Simulation summary

GGA-PBEsol run on pyrochlore Lu2Ti2O7 (Fd-3m), -2% biaxial strain in the (001) plane finished: energy relative to the unstrained cell = 12.45 meV/atom, mean in-plane stress, positive in tension = -8.894 GPa
GGA-PBEsol run on SrMg2CO (P3m1, no. 156), -1.6% biaxial strain in the (10-10) plane (remark: without LO-TO splitting) finished: highest zone-center phonon = 515 cm⁻¹
GGA-PBEsol run on EuCa (P4/mmm, no. 123) (remark: not the ground state) finished: formation energy = 0.03 eV per atom
GGA-PBEsol run on GaAl2PAs2 (P3m1, no. 156) finished: volume = 22.0 Å³ per atom
r²SCAN run on Ca3MnCr2O8 (P21, no. 4) finished: magnetic moment = 0.64 μB per atom
PET-OMat-S (machine-learned potential) run on FeGeSi (Cmmm), -2% biaxial strain in the (001) plane finished: energy relative to the unstrained cell = 11.67 meV/atom, mean in-plane stress, positive in tension = -7.114 GPa
DFT-LDA run on PbSnS2 (R-3m, no. 166) finished: volume = 23.9 Å³ per atom
r²SCAN run on SnSe, sheet, +4.5% biaxial strain in its plane (remark: doubtful: it relaxed to a cell whose proportions differ from the given one's by over 8%) finished: electron affinity = 3.39 eV
DFT-LDA run on Cs3RbLi2In2Cl12 (R3m) finished: theoretical band gap = 3.12 eV
GGA-PBEsol run on GaInN2 (R-3m, no. 166) finished: volume = 11.2 Å³ per atom
HSE06@PBE run on B20 RuSi, -3% uniaxial strain along [111] (remark: doubtful: the step to a band edge, which was taken from another method's bands, may not hold here) finished: theoretical smallest direct gap = 0.349 eV; vs measured: unstrained RuSi (P213): band gap = 0.31 eV (activated resistivity)
PBEsol+D3(BJ) run on ZnSiN2 (R3m) finished: theoretical band gap = 0.72 eV
rigid-ion Morse (force field) run on ZrO2 (P42/nmc), -3% biaxial strain in the (110) plane (remark: doubtful) finished: energy relative to the unstrained cell = 49.51 meV/atom, mean in-plane stress, positive in tension = -25.26 GPa
r²SCAN run on InP3O9 (Cc, no. 9), -0.5% biaxial strain in the (001) plane finished: longest distance from O to its first shell of neighbours = 1.593 Å, strain normal to the (001) plane = 0.352 %
r²SCAN run on Pb3ZrSn2O9 (Cm, no. 8) (remark: doubtful) finished: electron effective mass = 0.39 electron masses
r²SCAN run on Co2AgCu (P-6m2, no. 187) finished: volume = 12.9 Å³ per atom